Calculated properties

## rhombohedral HgSnF6 [#148]
PET-MAD-S 1.6 (machine-learned potential) results
ΔE_f: -2.30 eV atom⁻¹

## cubic ordered Sn0.75Ge0.25 [#225]
r2SCAN results
ΔE_f: 0.35 eV atom⁻¹

## rhombohedral Sc5InYN7 [#160]
PET-OMat-S+D3(BJ) (machine-learned potential) results
ΔE_f: -1.75 eV atom⁻¹

## monoclinic Li2ZnThTe4 [#10]
PBEsol results
ΔE_f: -0.81 eV atom⁻¹

## rhombohedral In5B2Sb3As4 [#160]
r2SCAN+SOC results
remark: doubtful: it includes the strain energy of another functional's geometry
ΔE_f: 0.06 eV atom⁻¹

## Zr2CAs [R3m]
mBEEF results
ΔE_f: -1.04 eV atom⁻¹

## rhombohedral Zn3InGaS6 [#160]
HSE06 results
remark: doubtful: it includes the strain energy of another functional's geometry
ΔE_f: -0.79 eV atom⁻¹

## Ru2TaNbN4 [P3m1]
WC results
remark: doubtful: it includes the strain energy of another functional's geometry
ΔE_f: -0.29 eV atom⁻¹

## hexagonal BaCuBi [#187]
vdW-DF2 results
ΔE_f: -0.65 eV atom⁻¹

## orthorhombic Ag2CuIn [#25]
SCAN+rVV10 results
remark: doubtful: it relaxed to a cell whose proportions differ from the given one's by over 8%
ΔE_f: 0.03 eV atom⁻¹

## monoclinic InGa2Al3As4BiSb [#8]
r2SCAN results
ΔE_f: -0.33 eV atom⁻¹

## orthorhombic Ca8N2Sb2TeSe [#38]
r2SCAN results
ΔE_f: -1.48 eV atom⁻¹

## rhombohedral In2Ga3P2Sb3 [#160]
r2SCAN results
ΔE_f: -0.24 eV atom⁻¹

## rhombohedral vanadium diboride [#166]
r2SCAN-L results
ΔE_f: -0.63 eV atom⁻¹
lab value: VB2 (hexagonal, P6/mmm): formation enthalpy = -203.9 kJ/mol

## tetragonal Ca2ScTaO6 [#87]
WC results
remark: doubtful: it includes the strain energy of another functional's geometry
ΔE_f: -3.25 eV atom⁻¹

## orthorhombic TiTa2W3 [#35]
LDA results
ΔE_f: -0.02 eV atom⁻¹

## Na2HOCl [P21/m]
r2SCAN results
ΔE_f: -1.70 eV atom⁻¹

## orthorhombic BiN2F5 [#71]
r2SCAN results
remark: doubtful: it includes the strain energy of another functional's geometry
ΔE_f: -1.43 eV atom⁻¹

## tetragonal zinc monosulfide [#87]
PBEsol results
ΔE_f: -0.70 eV atom⁻¹
lab value: ZnS (phase not stated): formation enthalpy = -202.9 kJ/mol, or -1.051 eV/atom (298 K)

## hexagonal YPdIn [#189]
r2SCAN+D3(BJ) results
ΔE_f: -0.93 eV atom⁻¹

## triclinic Ca2Bi2O7 [#2]
r2SCAN+rVV10 results
ΔE_f: -1.77 eV atom⁻¹

## orthorhombic Hf2ZrTaN4 [#25]
r2SCAN results
ΔE_f: -1.69 eV atom⁻¹

## monoclinic MgCdHg2Se4 [#6]
r2SCAN results
ΔE_f: -0.67 eV atom⁻¹

## tetragonal Zr8In [#139]
PET-OMat-S (machine-learned potential) results
ΔE_f: -0.09 eV atom⁻¹

## monoclinic HfZr2Ir6Pt3 [#12]
SCAN+rVV10 results
ΔE_f: -1.01 eV atom⁻¹

## orthorhombic Sn3S2Se [#71]
PBEsol results
ΔE_f: -0.46 eV atom⁻¹

## cubic AuSn [#221]
PBEsol results
ΔE_f: -0.06 eV atom⁻¹
lab value: AuSn (P63/mmc): formation enthalpy = -30.5 kJ/mol, or -0.158 eV per atom (at 273 K, by metal solution calorimetry)

## rhombohedral Cd2GaBiO6 [#146]
MACE-MPA-0 (machine-learned potential) results
ΔE_f: -1.30 eV atom⁻¹

## CuGa2PSe2 [I-4m2]
HSE06 results
ΔE_f: -0.59 eV atom⁻¹

## Ta2Ni2Sn [Cmmm]
HSE06 results
ΔE_f: -0.13 eV atom⁻¹

## trigonal Ti3Mo2Zr3C8 [#156]
PBEsol results
ΔE_f: -0.01 eV atom⁻¹

## tetragonal Sn2NbTe2 [#139]
HSE06+D3(BJ) results
ΔE_f: -0.11 eV atom⁻¹